Simulation summary

Compound & Symmetry & System & Method & Result & experiment \\
\hline
Ca2PdH4 & I4/mmm & (103) surface & r2SCAN+rVV10 & IP 3.9 eV & - \\
PuNiSi3 & #107 & - & GGA-PBEsol & PBEsol band gap excluding f states (at the Hubbard-I valence) 0.0 eV & - \\
In2TeO6 & P321 & - & r2SCAN meta-GGA & calculated smallest direct band-gap energy Eg,dir 2.07 eV & - \\
half-Heusler MgNiBi & F-43m & - & r2SCAN meta-GGA & volumetric mass density 8.14 g cm⁻³; energy above the lowest-energy combination of other phases -22 meV/atom; cohesive energy Ec 3.09 eV per atom; total DOS at the Fermi energy 0.48 per eV per atom & - \\
HfNF (001) & #69 & - & band alignment in G0W0 (on r2SCAN's bands) & G0W0 ionization potential of the most stable surface 8.65 eV; electron affinity χ at the G_0W_0 level 5.35 eV & - \\
Si: silicon with 2 Si added, structure d065af & - & - & r2SCAN meta-GGA & energy relative to the starting structure -0.25 eV & - \\
ZrGeO4 & I41/a & - & r2SCAN meta-GGA & V/N 10 Å³/atom & volume = 10.41 Å³/atom (diffraction) \\
HfBe2 & P6/mmm & - & r2SCAN meta-GGA & volumetric mass density 8.33 g cm⁻³; energy above the lowest-energy combination of other phases 3 meV/atom; cohesive energy Ec 4.85 eV per atom; total DOS at the Fermi energy 0.49 per eV per atom & density = 8.322 g/cm³ (X-ray density) \\
HO–Si(NH)–CH2–Si–OCH3 dimers at +1.5% strain & - & - & GGA-PBE & destabilization energy from strain and crowding 1.28 eV per dimer; E_ion 3.31 eV & - \\
As-doped ZnTe (10^19.95 cm⁻³) grown at 1000 °C with an anion share of 0.15 & - & - & VASP (PBEsol with hybrid band edges) & log₁₀ of the hole density in cm⁻³ 19.80; acceptor binding energy 0.0495 eV; log₁₀ of the concentration of compensating charges in cm⁻³ 19.4; dopant chemical potential relative to saturation 0.142 eV & - \\
Rh2VTe4 & #12 & - & r2SCAN meta-GGA & formation enthalpy -0.5 eV per atom & - \\
norsethite barium magnesium carbonate & #167 & - & r2SCAN+U, scaled to measurement & Eem(Mn²⁺) from r²SCAN+U 1.90 eV & - \\
RbAl(SeO4)2 & #147 & - & r2SCAN meta-GGA & formation enthalpy -1.5 eV per atom & - \\
AcRu2B2 & #139 & - & r2SCAN meta-GGA & formation enthalpy -0.5 eV per atom & - \\
TlAlI4 & P21/m & - & r2SCAN+rVV10 & V/N 41 Å³/atom & - \\
ScTi10As12 & P3m1 & - & r2SCAN meta-GGA & magnetic moment per atom 0.0 μB per atom & - \\